When SrTeO4 (Pbcn) is measured, the volume is 15.40 Å³/atom (295 K, diffraction). When strontium tellurate in P21/c, no. 14 is calculated with r2SCAN+rVV10, the volume is 15.0 Å³/atom.

When CuRhO2 (R-3m) is measured, the volume is 11.71 Å³/atom (diffraction). We ran r²SCAN on 3R-CuRhO2 and found that its volume is 11.7 Å³/atom.

We ran GGA-PBEsol on Ti4Zn2O in C2/m, no. 12 and found that its volume is 13.8 Å³/atom.

When RuW7S16 in Cm (no spin) is calculated with HSE06+D3, the volume is 16.8 Å³/atom.

We ran r²SCAN on KNd2NbO6 in P21/c, no. 14 and found that its volume is 15.5 Å³/atom.

When Ti2V2C3 in C2/m, no. 12 is calculated with GGA-PBEsol, the volume is 10.6 Å³/atom.

When Tl4CaCl6 in R-3c is calculated with r2SCAN+rVV10, the volume is 29.8 Å³/atom.

When La2Ir3Al in R-3m, no. 166 is calculated with r²SCAN, the volume is 19.2 Å³/atom.

When MnPt5Ge in P4/mmm, no. 123 is calculated with r²SCAN, the volume is 15.7 Å³/atom.

We ran r²SCAN on K4Nb2O7 in C2/m, no. 12 and found that its volume is 19.5 Å³/atom.

When Zr6Ni16Al7 in Fm-3m, no. 225 is calculated with r²SCAN, the volume is 13.5 Å³/atom.

When (SF6)(SeF6)11 in P-3, no. 147 is calculated with optB86b-vdW, the volume is 13.8 Å³/atom.